compound & space group & system & theory & remark & result & expt. \\
\hline
orthorhombic ScRhGa & Pnma & - & GGA-PBEsol & - & D(E) averaged from about 0.4 eV below to about 0.4 eV above E$_{F}$ 0.640 states/eV per atom & - \\
tetragonal Ti$_{3}$Ru$_{2}$Cu & P4/mmm & - & WC & - & D(E) averaged from about 0.4 eV below to about 0.4 eV above E$_{F}$ 0.695 states/eV per atom & - \\
tetragonal LaCuTa$_{2}$O$_{7}$Cl & P4/mmm & - & r²SCAN & - & D(E) averaged from about 0.4 eV below to about 0.4 eV above E$_{F}$ 0.050 states/eV per atom; spin polarisation near the Fermi level -70.29 %; largest local spin magnetic moment μ$_{spin}$ 0.670 μ_B & LaCuTa2O7Cl (phase not stated): ordered moment = 0.69 μB (for Cu, neutron diffraction) \\
monoclinic Ta$_{2}$V$_{2}$CrRh & Pm & - & r²SCAN & - & D(E) averaged from about 0.4 eV below to about 0.4 eV above E$_{F}$ 0.702 states/eV per atom & - \\
trigonal Hf$_{2}$Nb$_{3}$CrN$_{6}$ & P3m1 & - & GGA-PBEsol & - & D(E) averaged from about 0.4 eV below to about 0.4 eV above E$_{F}$ 0.405 states/eV per atom; spin polarisation near the Fermi level -3.45 %; largest local spin magnetic moment μ$_{spin}$ 1.888 μ_B & - \\
rhombohedral Pd$_{3}$CuSn$_{2}$Sb$_{6}$ & R-3 & - & BEEF-vdW & - & D(E) averaged from about 0.4 eV below to about 0.4 eV above E$_{F}$ 0.520 states/eV per atom & - \\
trigonal MoReS$_{4}$ & P-3m1 & - & r²SCAN & - & D(E) averaged from about 0.4 eV below to about 0.4 eV above E$_{F}$ 0.524 states/eV per atom & - \\
monoclinic CoRu$_{5}$Sn$_{6}$ & C2/m & - & PBEsol+SOC & - & D(E) averaged from about 0.4 eV below to about 0.4 eV above E$_{F}$ 1.082 states/eV per atom; largest local spin magnetic moment μ$_{spin}$ 1.090 μ_B; largest magnitude of the atomic orbital moment μ$_{L}$ 0.115 μ_B & - \\
tetragonal HfMn$_{2}$Ni$_{9}$ & P4/mmm & uniaxial strain ε = -1.5% along [100] & HSE & - & D(E) averaged from about 0.4 eV below to about 0.4 eV above E$_{F}$ 0.235 states/eV per atom; spin polarisation near the Fermi level -21.26 %; largest local spin magnetic moment μ$_{spin}$ 3.966 μ_B & - \\
orthorhombic Ba$_{2}$Pd$_{3}$As$_{3}$ & Immm & - & vdW-DF3-opt1 & - & D(E) averaged from about 0.4 eV below to about 0.4 eV above E$_{F}$ 0.392 states/eV per atom & - \\
cubic Mo$_{4}$Au$_{3}$O$_{12}$ & Im-3 & -2% isotropic strain within the (001) plane & GGA-PBEsol & - & D(E) averaged from about 0.4 eV below to about 0.4 eV above E$_{F}$ 0.312 states/eV per atom; E$_{strain}$ 14.72 meV/atom; mean in-plane stress σ$_{∥}$ (positive = tensile) -9.948 GPa & - \\
hexagonal Mn$_{5}$Si$_{3}$ & P6$_{3}$/mcm & +0.5% isotropic strain within the (0001) plane & revTPSS & doubtful: the average over energy may be far from the value at the Fermi level itself, and can even change the other way & D(E) averaged from about 0.4 eV below to about 0.4 eV above E$_{F}$ 1.063 states/eV per atom & - \\
cubic Ag$_{3}$AsO$_{4}$ & P-43n & P = 6 GPa & r²SCAN & - & D(E) averaged from about 0.4 eV below to about 0.4 eV above E$_{F}$ 0.249 states/eV per atom & - \\
Ti3TaCo4Al4 & Pmm2 & - & HISS & - & D(E) averaged from about 0.4 eV below to about 0.4 eV above E$_{F}$ 0.561 states/eV per atom & - \\
Ti2VSnSe8 & P3m1 & on the lattice of W2VSnSe8 & r²SCAN+rVV10 & - & D(E) averaged from about 0.4 eV below to about 0.4 eV above E$_{F}$ 0.346 states/eV per atom; spin polarisation near the Fermi level 39.65 %; largest local spin magnetic moment μ$_{spin}$ 1.394 μ_B & - \\
BaPbTiNbO6 & I4/mmm & - & r²SCAN & - & D(E) averaged from about 0.4 eV below to about 0.4 eV above E$_{F}$ 0.239 states/eV per atom & - \\
orthorhombic NiGaSe$_{2}$ & Fdd2 & - & BLYP & - & D(E) averaged from about 0.4 eV below to about 0.4 eV above E$_{F}$ 0.732 states/eV per atom & - \\
monoclinic Ti$_{2}$Ni$_{2}$SiGe & P2$_{1}$/m & P = 4 GPa & GGA-PBEsol & doubtful: the average over energy may be far from the value at the Fermi level itself, and can even change the other way & D(E) averaged from about 0.4 eV below to about 0.4 eV above E$_{F}$ 0.515 states/eV per atom & - \\
PdCo6Sn4 & P3m1 & - & GGA-PBEsol & - & D(E) averaged from about 0.4 eV below to about 0.4 eV above E$_{F}$ 1.099 states/eV per atom; spin polarisation near the Fermi level -51.66 %; largest local spin magnetic moment μ$_{spin}$ 1.483 μ_B & - \\
rhombohedral IrCoNi$_{2}$Si$_{8}$ & R-3m & P = 6 GPa & LDA & - & D(E) averaged from about 0.4 eV below to about 0.4 eV above E$_{F}$ 0.200 states/eV per atom & - \\
orthorhombic HfScRu & Pmmm & - & r²SCAN-L & - & D(E) averaged from about 0.4 eV below to about 0.4 eV above E$_{F}$ 0.811 states/eV per atom & - \\
ZrTiN2 & C2/m & - & r²SCAN & - & D(E) averaged from about 0.4 eV below to about 0.4 eV above E$_{F}$ 0.390 states/eV per atom; ΔE relative to the C2 configuration -9.262 meV/atom & - \\
trigonal TaPt$_{4}$S$_{7}$Se$_{3}$ & P3m1 & - & HSE06+D3(BJ) & - & D(E) averaged from about 0.4 eV below to about 0.4 eV above E$_{F}$ 0.116 states/eV per atom & - \\
monoclinic PdAu$_{2}$In$_{6}$ & C2/m & ordered C2/m structure & r²SCAN & - & D(E) averaged from about 0.4 eV below to about 0.4 eV above E$_{F}$ 0.332 states/eV per atom; ΔE relative to the Immm configuration -0.401 meV/atom & - \\
cubic V$_{2}$Ti$_{2}$O$_{7}$ & Fd-3m & at the lattice parameters of Al$_{2}$Ti$_{2}$O$_{7}$ & N12 & - & D(E) averaged from about 0.4 eV below to about 0.4 eV above E$_{F}$ 0.378 states/eV per atom; spin polarisation near the Fermi level 76.41 %; largest local spin magnetic moment μ$_{spin}$ 1.815 μ_B & - \\
trigonal RuGe$_{4}$ & P3$_{1}$21 & - & BEEF-vdW & doubtful: the average over energy may be far from the value at the Fermi level itself, and can even change the other way & D(E) averaged from about 0.4 eV below to about 0.4 eV above E$_{F}$ 0.461 states/eV per atom & - \\
monoclinic MoTa$_{2}$SnSe$_{8}$ & P2/m & - & GGA-PBEsol & - & D(E) averaged from about 0.4 eV below to about 0.4 eV above E$_{F}$ 0.305 states/eV per atom & - \\
hexagonal Hf$_{2}$ZrCr$_{3}$N$_{6}$ & P-62m & - & HSE & doubtful: the average over energy may be far from the value at the Fermi level itself, and can even change the other way & D(E) averaged from about 0.4 eV below to about 0.4 eV above E$_{F}$ 0.293 states/eV per atom & - \\
monoclinic ScIn$_{2}$SiS$_{2}$ & C2/c & P = 1 GPa & WC & - & D(E) averaged from about 0.4 eV below to about 0.4 eV above E$_{F}$ 0.271 states/eV per atom & - \\
SrCa7Ni4 & P1 & +1.5% biaxial strain in the (100) plane & HSE & - & D(E) averaged from about 0.4 eV below to about 0.4 eV above E$_{F}$ 0.559 states/eV per atom; E$_{strain}$ 1.857 meV/atom; mean in-plane stress σ$_{∥}$ (positive = tensile) 0.623 GPa & - \\
trigonal Mn$_{3}$Si$_{2}$Te$_{6}$ & P-31c & P = 4.5 GPa & r²SCAN & not the ground state & D(E) averaged from about 0.4 eV below to about 0.4 eV above E$_{F}$ 0.390 states/eV per atom; spin polarisation near the Fermi level 11.75 %; largest local spin magnetic moment μ$_{spin}$ 3.836 μ_B & Mn3Si2Te6 (P-31c) at ambient pressure: ordered moment = 4.2 μB (single crystal, for Mn, 4 K, single-crystal neutron diffraction) \\
Ni8PdAuSn2 & P-1 & at 5 GPa & r²SCAN & - & D(E) averaged from about 0.4 eV below to about 0.4 eV above E$_{F}$ 1.209 states/eV per atom & - \\